## orthorhombic cesium peroxide (CsO) (No. 71)
DFT (LDA) results
mean atomic volume: 23.9 Å3/atom
lab value: volume 26.11 Å³/atom (diffraction)

## trigonal Ta2Ru3C2N3 (No. 156)
DFT-r2SCAN results
D(E) averaged from about 0.2 eV below to about 0.2 eV above E_F: 0.478 states/eV per atom